Simulation summary

[HSE06] Zn₃MgTeS₃ [Pmn2₁]: calculated bandgap energy = 3.35 eV
[r2SCAN+rVV10] Cs2NaBiBr6 [Fm-3m]: calculated bandgap energy = 3.47 eV
[GW (G₀W₀@r2SCAN)] CaO (calcium oxide) [Cmcm]: calculated bandgap energy = 5.62 eV [experiment: CaO (Fm-3m): band gap = 6.9 eV (direct, optical)]
[HSE06] KGa3F8 [P4/nmm]: calculated bandgap energy = 4.58 eV
[r2SCANh] Nb₅ScMg₅SiO₂₁ [P1]: calculated bandgap energy = 4.95 eV
[HSE06] Ga4Sb3Se4 [P312]: calculated bandgap energy = 1.01 eV
[r2SCAN+rVV10] Sr₂SiS₄ [P2₁/m]: calculated bandgap energy = 3.34 eV [experiment: band gap = 4.35 eV (monoclinic P21/m, powder, diffuse reflectance)]
[r2SCAN] EuLa₂O₂ [I4/mmm]: calculated bandgap energy = 0.00 eV
[HSE06] Ca2GaPN4 [I-4]: calculated bandgap energy = 5.03 eV
[HSE06] AlCrO3 [P63/mmc]: calculated bandgap energy = 5.05 eV
[HSE06] TaTl₃Te₄ [Pnma]: calculated bandgap energy = 1.88 eV
[HSE06] Ti₂Sc₂O₅Se₂ [I4/mmm]: calculated bandgap energy = 1.29 eV
[G0W0 with spin-orbit coupling] Rb2BeSiO4 [F-43m]: calculated bandgap energy = 7.91 eV
[HSE06] Pb₂Cs₂O₃ [I4₁/a]: calculated bandgap energy = 3.31 eV
[HSE06] Ge₃Te₂O₁₂ [R3̄]: calculated bandgap energy = 1.77 eV
[HSE06] Ti2SnO6 [I41/amd]: calculated bandgap energy = 3.72 eV
[HSE06] hexagonal lanthanum oxysulfide: calculated bandgap energy = 4.13 eV
[HSE06] Fe3Co8Si5 [Pm-3m]: calculated bandgap energy = 0.00 eV
[HSE06] NaDyMgSe3 [P21/c] (remark: 4f levels left out): calculated bandgap energy = 2.77 eV
[HSE06] Cu2CdGeO4 [I-42m]: calculated bandgap energy = 0.00 eV
[r2SCAN+U+rVV10] Cr₄Fe₂O₁₅ [P1]: calculated bandgap energy = 2.13 eV
[HSE06] Ca₁₅Ag₁₆ZnP₁₆O₆₄ [P1]: calculated bandgap energy = 4.01 eV
[optB88-vdW] VNbHg₂O₆ [P1]: calculated bandgap energy = 1.91 eV
[r2SCAN] AlInO₃ [R32]: calculated bandgap energy = 3.26 eV